Calculated properties

Q: What does r2SCAN+rVV10 give for La2MgSi2I2 (space group Immm)?
A: The mass per unit volume is 5.02 g/cc, the E_hull (compound itself excluded from the hull) is 107 meV atom⁻¹, the cohesive energy per atom is 4.26 eV per atom and the DOS at E_F is 0.33 per eV per atom.

Q: What does DFT-r2SCAN give for Ba2Tl3Ga (space group P3m1)?
A: The ΔE_f is -0.49 eV per atom.

Task: estimate the DFT-r2SCAN result for hexagonal Rh₃Fe (space group P6₃/mmc, no. 194).
Answer: mass per unit volume 11.25 g/cc, E_hull (compound itself excluded from the hull) 23 meV atom⁻¹ and DOS at E_F 0.82 per eV per atom

Task: estimate the r2SCAN+rVV10 result for Sr(BrO3)2 (space group Fdd2).
Answer: net magnetic moment μ 0.00 Bohr magnetons per atom

Measurements on ZrP (Fm-3m) find a volume of 18.30 Å³/atom (diffraction).
Q: What does PBEsol, at 300 K with vibrations give for NaCl-type ZrP?
A: The mean atomic volume at T = 300 K from the PBEsol functional with lattice vibrations is 18.10 A^3/atom.

Task: estimate the G₀W₀@r2SCAN result for tetragonal Ba₄GeTe₂ (space group I4̄2d, no. 122) (start: r²SCAN).
Answer: lowest direct r2SCAN+G0W0 bandgap 1.19 eV and G₀W₀/r²SCAN gap difference E_g(direct) − E_g(fundamental) 0.00 eV

Task: estimate the r2SCAN+rVV10 with independent particles and HSE06's gap, at long wavelengths result for NbTeCl (space group R3m) (gap: HSE06, wavelength: 589, thickness: 500).
Answer: zero-frequency IPA refractive index n(0) 3.34 and zero-frequency birefringence at the independent-particle level 0.874

Q: What does DFT-r2SCAN give for tetragonal PtGe₂O₆ (space group P4₂/mnm, no. 136)?
A: The mass per unit volume is 8.18 g/cc, the E_hull (compound itself excluded from the hull) is 2 meV atom⁻¹ and the cohesive energy per atom is 4.81 eV per atom.

Q: What does DFT-HSE06 give for orthorhombic LiNa₂SbSe₃ (space group P2₁2₁2₁, no. 19)?
A: The computed band gap is 2.73 eV.

Q: What does DFT-r2SCAN give for tetragonal Os₄La₃Ge₁₆ (space group I4/mmm, no. 139)?
A: The mass per unit volume is 8.35 g/cc, the E_hull (compound itself excluded from the hull) is 138 meV atom⁻¹, the cohesive energy per atom is 4.86 eV per atom and the DOS at E_F is 0.42 per eV per atom.

Task: estimate the r2SCAN, static, by perturbation theory result for tetragonal Ga₃AsO₁₂P₂ (space group I4̄, no. 82).
Answer: powder-averaged static SHG coefficient 1.23 pm/V and max. static d_eff (all polarizations parallel) 1.68 pm/V

Task: estimate the r2SCAN+U result for Li3CoF5 (space group P3).
Answer: volume 9.3 A^3/atom

Task: estimate the DFT-r2SCAN result for hexagonal ZnHf₃B₄ (space group P6̄m2, no. 187).
Answer: ΔE_f -0.80 eV per atom

Task: estimate the r2SCAN+rVV10 result for tetragonal ThPbTe (space group P4/nmm, no. 129).
Answer: computed band gap 0.00 eV

Q: What does DFT-r2SCAN give for cubic Ni₃FeH (space group Pm3̄m, no. 221)?
A: The mass per unit volume is 8.46 g/cc, the E_hull (compound itself excluded from the hull) is 46 meV atom⁻¹, the cohesive energy per atom is 4.25 eV per atom and the DOS at E_F is 0.29 per eV per atom.

Q: What does optB86b-vdW give for RbAuCl3 (space group C2/m)?
A: The volume is 28.8 A^3/atom.

Task: estimate the DFT-HSE06 result for Li3CuNb4O8 (space group P63/mmc).
Answer: computed band gap 2.39 eV

Q: What does r2SCAN+rVV10 give for rhombohedral ordered Mg₀.₅Hg₁.₅F₃ (space group R32, no. 155)?
A: The mass per unit volume is 7.59 g/cc, the E_hull (compound itself excluded from the hull) is 82 meV atom⁻¹ and the cohesive energy per atom is 3.06 eV per atom.

Task: estimate the DFT-PBEsol result for orthorhombic HfCaS₃ (space group Cmcm, no. 63).
Answer: volume 20.6 A^3/atom

Task: estimate the r2SCAN+rVV10 result for NbOCl2 (space group C2).
Answer: net magnetic moment μ 0.00 Bohr magnetons per atom

Q: What does DFT-HSE06 give for BaMg2Bi2 (space group P-3m1)?
A: The computed band gap is 1.12 eV.

Task: estimate the DFT-HSE06 result for trigonal BaCs₂Te₂ (space group P3̄m1, no. 164).
Answer: computed band gap 2.79 eV

Task: estimate the r2SCAN+rVV10 result for trigonal SnCs₂Br₆ (space group P3̄m1, no. 164).
Answer: ΔE_f -1.43 eV per atom

Q: What does isotropic Eliashberg theory in PBEsol give for hexagonal CdAgLa (space group P6̄2m, no. 189)?
A: The superconducting critical temperature T_c from the isotropic Eliashberg equations is 2.0 K.